First-principles data

compound & symmetry & system & theory & remark & result & experiment \\
\hline
HfSiO$_{4}$ (hafnium silicate) & P2$_{1}$/m, No. 11 & - & GGA-PBEsol & - & E$_{f}$ -3.13 eV/atom & HfSiO4 (I41/amd): formation enthalpy = -2050 kJ/mol (powder, 298 K, drop solution calorimetry) \\
MgCdZn$_{2}$S$_{4}$ (010) & Cm, No. 8 & d$_{slab}$ = 5.9 Å & r²SCAN & - & mean nearest-neighbor separation 2.327 Å; slab thickness between the outermost nuclei 4.395 Å; shortest interatomic distance d$_{min}$ 2.243 Å & - \\
InGa$_{2}$As$_{3}$ (100) & Imm2, No. 44 & d$_{slab}$ = 4.1 Å & DFT-LDA & - & electron affinity χ 3.88 eV & - \\
kesterite-type copper zinc silicon selenide & - & indium-on-zinc substitution, 1 in every 4 substituted & r2SCAN+D3(BJ)-ATM & - & substitution energy E$_{sub}$ 1.71 eV & - \\
HfSnSi$_{2}$O$_{8}$ & Immm, No. 71 & - & GGA-PBEsol & - & directionally averaged hole effective mass (harmonic mean) 1.543 m0; ΔE$_{mix}$ vs. Cmmm SnSiO$_{4}$ and Cmmm HfSiO$_{4}$ 6.900 meV atom⁻¹ & - \\
rock-salt PbTe & Fm-3m & (001) surface, 16.4 Å film & r²SCAN & doubtful: it includes the strain energy of another functional's geometry & surface energy γ 0.23 J/m^2 & - \\
monoclinic GaAlO$_{3}$ & C2/m, No. 12 & - & HSE06@PBE & - & computed band-gap energy 5.15 eV & GaAlO3 (alloy, R-3c): band gap = 6.45 eV (film, XPS energy-loss onset) \\
TaNbW6Si6Ge2 & Fmm2 & - & GGA-PBE & - & computed band-gap energy 0.00 eV & - \\